Simulation summary

optB86b-vdW gives ordered Sn₀.₆Ge₀.₄ (Imma) a D(E) averaged from about 0.4 eV below to about 0.4 eV above EF of 0.143 states/eV per atom.

HSE06 hybrid DFT predicts that Mn substituting for Ti (site 2 of 3) in Ti4Pt3 (R-3) (1 in 16) (remark: doubtful: the cells may be in different spin or electronic states, so their differences needn't come from the stated change) has a D(E) averaged from about 0.4 eV below to about 0.4 eV above EF of 0.459 states/eV per atom.

r2SCAN+D3(BJ) gives Sb₂Te₃ (C2/m) a mean atomic volume of 33 Å³ per atom. In the lab, Sb2Te3 (R-3m) shows a volume of 31.24 Å³/atom (diffraction).

r2SCAN meta-GGA gives the (110) surface of MgAg2Cu (Fm-3m) (8.9 Å film) an average nearest-neighbor distance of 2.683 Å, a vertical distance between the film's topmost and bottommost nuclei of 7.162 Å and a minimum interatomic distance of 2.624 Å.